MgCd2Se3 in C2/m, (110) surface, 11.2 Å film
functional: DFT-PBEsol
calculated band gap: 0.75 eV

MgY2S3 (magnesium yttrium sulfide) in I4/mmm
functional: DFT-HSE06
calculated band gap: 0.00 eV

FrZnBi, (11-20) film, about 9 Å thick
functional: DFT-HSE06
calculated band gap: 1.22 eV

EuPtGe in P213
functional: HISS
calculated band gap: 0.00 eV
lab value: band gap 0 eV (metallic, no gap)

CrPt5 intermetallic, thin film exposing the (010) face, ~12 Å thick, outermost Pt replaced by Au
functional: DFT-HSE06
calculated band gap: 0.00 eV

AgSb3Te4 in I4/mmm
functional: HISS
calculated band gap: 0.00 eV

Ti3NbC2N2 in R3m, (11-20) surface, 7.6 Å film
functional: DFT-HSE06
calculated band gap: 0.00 eV

chalcopyrite ZnSiN2
functional: GLLB-SC
calculated band gap: 5.05 eV

In2CdGeN4 in I-42m
functional: HSEsol
calculated band gap: 1.27 eV

PtSe2 (platinum selenide) in R-3m, ultrathin sheet, 3 layers thick
functional: r²SCAN+D3(BJ)
calculated band gap: 0.76 eV
lab value: PtSe2 (layered 1T, P-3m1): band gap 0.6 eV (few layers, 2 layers, scanning tunneling spectroscopy)

VIrAl2 intermetallic in Fm-3m, (110) face, slab thickness = 8.5 Å
functional: DFT (LDA)
calculated band gap: 0.00 eV

HfAgZn intermetallic in P-6m2
functional: HSEsol+SOC
calculated band gap: 0.00 eV

La2Cr2CSi2 in I4/mmm, (100) surface, 6.0 Å film
functional: PBEsol+DMFT
calculated band gap: 0.00 eV

Mg3AgCu2 intermetallic in P4/mmm, (110) face, slab thickness = 6.6 Å
functional: DFT-PBEsol
calculated band gap: 0.00 eV

SrMnSi (strontium manganese silicide), thin film exposing the (100) face, thickness: approx. 10 Å, indexing: ordered cell
functional: DFT-HSE06
calculated band gap: 0.00 eV

Cs2TiClBr5 in I4mm, (100) surface, 14.9 Å film
functional: DFT-HSE06
calculated band gap: 2.80 eV

L21 AlCo2Ta, (110) face, slab thickness = 4.2 Å
functional: HISS
remark: doubtful
calculated band gap: 0.35 eV

K2NaNbO4 in I-4, (100) surface, 14.3 Å film
functional: DFT-r2SCAN
calculated band gap: 3.87 eV

Y2ZrIr3 intermetallic in P63/mmc
functional: r²SCAN+SOC
calculated band gap: 0.00 eV

Ca2AgGaN in P21/m, (001) surface, 7.4 Å film
functional: HSE12s
calculated band gap: 0.00 eV

MgZn2-type Ag2K, (10-10) face, slab thickness = 5.0 Å
functional: DFT (LDA)
calculated band gap: 0.00 eV

CaAu2GaAl intermetallic, thin film exposing the (100) face, ~8 Å thick, outermost Al replaced by In
functional: DFT-r2SCAN
calculated band gap: 0.00 eV

Mg2ZnSnSe4 (magnesium zinc tin selenide) in I-42m
functional: DFT-HSE06
calculated band gap: 1.49 eV

BaV2O6 (barium vanadium oxide) in P21/c, (010) face, slab thickness = 10.6 Å
functional: DFT-HSE06
calculated band gap: 3.55 eV

Sr3InO (strontium indium oxide) in P63/mmc, (11-20) face, slab thickness = 10.9 Å
functional: mBEEF
calculated band gap: 0.00 eV

Ga7Al3 in C2/m
functional: DFT-HSE06
calculated band gap: 0.00 eV

BaAs3 (barium arsenide) in P21/c
functional: DFT-HSE06
calculated band gap: 1.59 eV

NbAu2 intermetallic in P6/mmm, (11-20) face, slab thickness = 4.6 Å
functional: HLE17
calculated band gap: 0.00 eV

ZrTa8Nb2 intermetallic in C2/m, (001) face, slab thickness = 14.3 Å
functional: MVS
calculated band gap: 0.00 eV

PtSn4S8Se2 in Cm, ultrathin sheet, 2 layers thick
functional: HISS
calculated band gap: 2.27 eV

BaPdGe3 (barium palladium germanide) in I4mm, (100) face, slab thickness = 6.8 Å
functional: DFT-HSE06
calculated band gap: 0.00 eV

ceria (CeO2), (111) face, slab thickness = 12.5 Å
functional: HSEsol
calculated band gap: 3.54 eV
lab value: bulk CeO2 (Fm-3m): band gap 3.2 eV (bulk)